Computed values

Cr2YbSi2(100) (I4/mmm), 5.6-Å-thick slab
functional: mBEEF
remark: doubtful
workfunction: 4.0 eV

PtSi2(110) (Pnnm), 12.3-Å-thick slab
functional: TM
workfunction: 4.6 eV

Mn5VNb4(101) (P4/mmm), 8.8-Å-thick slab
functional: hybrid DFT (HSE06)
workfunction: 3.7 eV

Ag4Br3I (I-42m), V_Br⁰ (site 1 of 2), calculated in a cell of 32 atoms
functional: DFT (PBEsol)
theoretical max. energy gap near E_F: 1.688 eV
theoretical HOMO-LUMO energy gap ΔE_HL: 0.000 eV
measured: undoped AgBr0.75I0.25 (alloy, Fm-3m): band gap 2.45 eV (4.2 K, analysis of the indirect optical absorption edge)